HSE06 predicts that Sn on the Al site (site 2 of 5) in RuPt$_2$Ni$_2$Al$_5$ (space group #99) (20% Sn doping) has a density of states within about 0.4 eV of the Fermi level of 0.276 states/eV per atom.
LDA predicts that Mn$_3$Ge (space group #194) has a density of states within about 0.4 eV of the Fermi level of 1.297 states/eV per atom, a spin polarisation near the Fermi level of 40.08 % and a largest spin moment on one atom of 1.215 μB. In the lab, Mn3Ge (P63/mmc) shows an ordered moment of 2.2 μB (for Mn, give or take 0.1, at 10 K, by polarised neutron diffraction, on a single crystal).
r2SCAN predicts that Sr$_4$Sn$_3$Ge (space group #25) has a density of states within about 0.4 eV of the Fermi level of 0.396 states/eV per atom.
PBEsol gives La$_3$Au$_2$Cu$_4$ (space group #12) a density of states within about 0.4 eV of the Fermi level of 0.679 states/eV per atom.
PBEsol gives Sc on the Zr site (site 1 of 3) in HfZr$_5$N$_6$ (space group #187) (substitution level 1/20) a density of states within about 0.4 eV of the Fermi level of 0.254 states/eV per atom.
PBEsol predicts that MnFe$_2$Pd$_2$Ni$_7$ (space group #115) has a density of states within about 0.4 eV of the Fermi level of 0.828 states/eV per atom, a spin polarisation near the Fermi level of -35.99 % and a largest spin moment on one atom of 3.455 μB.
BEEF-vdW predicts that S on the Te site in Sc$_5$SbTe$_4$ (space group #87) (substitution level 1/12) has a density of states within about 0.4 eV of the Fermi level of 0.681 states/eV per atom.
r2SCAN gives Pd$_3$NiSiGe$_3$ (space group #6) a density of states within about 0.4 eV of the Fermi level of 0.297 states/eV per atom and an energy of mixing from Pd3NiGe4 and Pd3NiSi4 in the Pm structure of 3.309 meV/atom.
r2SCAN gives CoAgCu$_4$ (space group #99) a density of states within about 0.4 eV of the Fermi level of 0.452 states/eV per atom, a spin polarisation near the Fermi level of -35.99 % and a largest spin moment on one atom of 1.911 μB.
rev-vdW-DF2 predicts that RhAg$_2$Zn$_3$ (space group #123) has a density of states within about 0.4 eV of the Fermi level of 0.267 states/eV per atom.
r2SCAN+D3(BJ) predicts that V$_2$NAs (space group #194) has a density of states within about 0.4 eV of the Fermi level of 0.744 states/eV per atom.
r2SCAN gives Si on the P site (site 2 of 2) in B$_7$N$_5$P$_2$ (space group #160) (25% Si doping) (remark: doubtful: the k-mesh, or the interpolation on it, may be too coarse) a density of states within about 0.4 eV of the Fermi level of 0.069 states/eV per atom.
SCAN+rVV10 gives Sb on the S site in 1T-niobium(IV) sulfide (space group #164) (substitution level 1/18) a density of states within about 0.4 eV of the Fermi level of 0.467 states/eV per atom.
mBEEF predicts that a neutral Ni antisite on the Mo site in MoNi$_2$Si$_2$ (space group #127) (30-atom simulation cell) has a density of states within about 0.4 eV of the Fermi level of 0.267 states/eV per atom.
r2SCAN gives SrCuSi$_3$ (space group #107) a density of states within about 0.4 eV of the Fermi level of 0.208 states/eV per atom.
r2SCAN gives La$_4$Zn$_3$Ga (space group #166) a density of states within about 0.4 eV of the Fermi level of 0.908 states/eV per atom.